DFT results

Co5Zn8 in I-43m; PET-OMat-S (machine-learned potential); frequency of the lowest Γ-point optical mode (negative values denote imaginary frequencies) 30.01 1/cm
rhombohedral WS2, +2% (10-10) biaxial strain, out-of-plane dimension fixed; GFN1-xTB (tight binding); frequency of the lowest Γ-point optical mode (negative values denote imaginary frequencies) 302.2 1/cm
ordered TiS1.75Te0.25 in R3m; MACE-MPA-0 (machine-learned potential); frequency of the lowest Γ-point optical mode (negative values denote imaginary frequencies) 73.88 1/cm
YTiSi in P4/nmm; r²SCAN (remark: doubtful); frequency of the lowest Γ-point optical mode (negative values denote imaginary frequencies) 130.5 1/cm
GeBiSbTe4 in I-4m2; PET-OMat-S (machine-learned potential); frequency of the lowest Γ-point optical mode (negative values denote imaginary frequencies) -108.6 1/cm
HfSi2 in Fddd, in the unit cell of VSi2; PET-MAD-S 1.6 (machine-learned potential); frequency of the lowest Γ-point optical mode (negative values denote imaginary frequencies) 151.4 1/cm
Rh3Ge in Pm-3m; PBE; frequency of the lowest Γ-point optical mode (negative values denote imaginary frequencies) 103.9 1/cm
TiSiC2 in P6_3mc; PBE; frequency of the lowest Γ-point optical mode (negative values denote imaginary frequencies) 101.7 1/cm
Na3CaYSe4 in P-43m; PBE; frequency of the lowest Γ-point optical mode (negative values denote imaginary frequencies) 48.22 1/cm
WC-type MoP; r²SCAN; frequency of the lowest Γ-point optical mode (negative values denote imaginary frequencies) 397.2 1/cm
AgCuCl2 in P3m1, +2.4% biaxial strain in the (0001) plane; GFN1-xTB (tight binding); frequency of the lowest Γ-point optical mode (negative values denote imaginary frequencies) 39.97 1/cm
Cs2SnI6 double perovskite, (110) in-plane biaxial strain of -1%; PBE+D3; frequency of the lowest Γ-point optical mode (negative values denote imaginary frequencies) 17.31 1/cm
Ag2Cu3NiSn2 in Pm; MACE-MPA-0 (machine-learned potential); frequency of the lowest Γ-point optical mode (negative values denote imaginary frequencies) 70.98 1/cm
MoFe2Al in Fm-3m; PBEsol (remark: not the ground state); frequency of the lowest Γ-point optical mode (negative values denote imaginary frequencies) 203.7 1/cm
GaAl2As3 in Cc; PET-OMAD-S (machine-learned potential); frequency of the lowest Γ-point optical mode (negative values denote imaginary frequencies) 59.89 1/cm
CaMg2Bi2 in P-3m1, +3% uniaxial strain along [0001]; LDA; frequency of the lowest Γ-point optical mode (negative values denote imaginary frequencies) 59.77 1/cm
ordered Ga0.5Al0.5As0.25Sb0.75 in R3m; PBEsol; frequency of the lowest Γ-point optical mode (negative values denote imaginary frequencies) 36.38 1/cm
Ta2TiCN2 in Pm; MACE-MPA-0 (machine-learned potential); frequency of the lowest Γ-point optical mode (negative values denote imaginary frequencies) 96.62 1/cm
KNbS3 in R3m; PBE; frequency of the lowest Γ-point optical mode (negative values denote imaginary frequencies) 86.23 1/cm
ordered Si0.5Ge0.5 in P1, pressurized to 10 GPa; SevenNet-0 (machine-learned potential) (remark: doubtful); frequency of the lowest Γ-point optical mode (negative values denote imaginary frequencies) 62.52 1/cm
antifluorite Mg2Ge, in the unit cell of Mg2Si; PBE+D3(BJ); frequency of the lowest Γ-point optical mode (negative values denote imaginary frequencies) 237.2 1/cm
BaCd3S4 in Pm-3m; MACE-MPA-0 (machine-learned potential); frequency of the lowest Γ-point optical mode (negative values denote imaginary frequencies) -73.44 1/cm
Cu3Au-type HfRh3, (001) in-plane biaxial strain of -3.6%; r²SCAN; frequency of the lowest Γ-point optical mode (negative values denote imaginary frequencies) 126.3 1/cm
Sr4AlNbO8 in C2/m; PET-MAD-S 1.6 (machine-learned potential); frequency of the lowest Γ-point optical mode (negative values denote imaginary frequencies) 104.9 1/cm
TaSi3C4 in P3m1; PET-MAD-S 1.6 (machine-learned potential); frequency of the lowest Γ-point optical mode (negative values denote imaginary frequencies) 62.09 1/cm
CsKCl2 in R-3m, at 6 GPa; PBEsol; frequency of the lowest Γ-point optical mode (negative values denote imaginary frequencies) 96.93 1/cm; average ε∞ 2.805; long-wavelength index of refraction (isotropic average) 1.675; linear birefringence (e-ray index minus o-ray index) 0.021
ordered GaTe0.5Se0.5 in P-6m2; PBEsol+D3(BJ); frequency of the lowest Γ-point optical mode (negative values denote imaginary frequencies) 23.74 1/cm
B3 BeSe, uniaxially strained by -3.6% along [111]; PBEsol; frequency of the lowest Γ-point optical mode (negative values denote imaginary frequencies) 517.8 1/cm; average ε∞ 6.172; long-wavelength index of refraction (isotropic average) 2.484; linear birefringence (e-ray index minus o-ray index) -0.027; vs observed: unstrained BeSe (F-43m): electronic permittivity 6.1
CsO in Immm, pressurized to 2 GPa; LDA; frequency of the lowest Γ-point optical mode (negative values denote imaginary frequencies) 84.34 1/cm
CoPtNi2Si4 in P2_1/m; GFN1-xTB (tight binding) (remark: doubtful: it relaxed to a cell whose proportions differ from the given one's by over 8%); frequency of the lowest Γ-point optical mode (negative values denote imaginary frequencies) 48.95 1/cm
SnWO5 in Cc; PBEsol; frequency of the lowest Γ-point optical mode (negative values denote imaginary frequencies) 92.64 1/cm
ordered Mg0.5Cd0.5 in Fd-3m, in the unit cell of LiCd; PET-OMat-S (machine-learned potential); frequency of the lowest Γ-point optical mode (negative values denote imaginary frequencies) 116.1 1/cm